compound, space group, case, method, remark, net magnetic moment [μB per atom], experimental value
Mn₃FeSn₂F₁₂, C2, -, HISS, -, 1.06, -
LaCrF6, Fm-3m, -, HSE12s, -, 0.38, -
Cs₂OsCl₅Br(100) surface, I4mm, 3.6 Å thick film, DFT-HSE06, -, 0.22, -
Co₅PdCu₂O₂, I4/mmm, -, r²SCAN-L, -, 0.64, -
Ba₂UCoO₆, Fm3̄m, -, DFT-r2SCAN, -, 0.30, -
CsMnInCl₆(112̄0) surface, P312, 6.5 Å thick film, vdW-DF2, -, 0.56, -
CoNi, Pnma, -, DFT-PBEsol, -, 1.18, "CoNi (alloy, Fm-3m): saturation moment per atom = 1.235 μB (magnetic induction)"
Pt₃Ni₇(110) surface, Pmm2, 6.3 Å thick film, HISS, "doubtful: the cells may be in different spin or electronic states, so their differences needn't come from the stated change", 0.79, -
PdFe₄Ni₂, P1̄, -, HISS, -, 2.06, -
MnFePtAl₃, I4/mmm, -, DFT-PBEsol, -, 0.30, -
MgMnAu₂, P4/mmm, -, DFT-r2SCAN, -, 1.10, -
YCo₂Ga₂(100) surface, I4/mmm, 4.0 Å thick film, v2-sregTM, doubtful, 0.29, -
IrCo₂(112̄0) surface, P6̄m2, 3.9 Å thick film, DFT-r2SCAN, not the ground state, 1.70, -
LaCu₂F₆(110) surface, C2/m, 11.1 Å thick film, HISS, -, 0.11, -
Ti₃Ir₂CoInGaAl, Pm, -, MS-PBEl, -, 0.04, -
Fe₂Ir₅Ni₂(100) surface, C2/m, 10.5 Å thick film, DFT-r2SCAN, not the ground state, 1.10, -
SmScO3, Pnma, -, DFT-PBEsol, -, 1.00, -
Sc₂MnFeCGe₂(010) surface, Cm, 7.3 Å thick film, DFT-HSE06, -, 0.74, -
SrCuFe₂F₈, Cmmm, -, DFT-PBEsol, -, 0.75, -
L21 MnPd₂Sn, -, -, r²SCAN+rVV10, -, 1.09, saturation moment per atom = 1.05 μB
CrMo₃Fe₁₆Rh₄, P4̄3m, -, DFT-PBEsol, doubtful, 0.95, -
FeF₂(110) surface, C2/m, 9.2 Å thick film, DFT-r2SCAN, not the ground state, 1.33, -
Co₄Pd₃, Immm, -, DFT-PBEsol, -, 1.14, -
BaMnAs2O8, C2/m, "(110) surface, 8.9 Å film", PBEsol+U, not the ground state, 0.25, -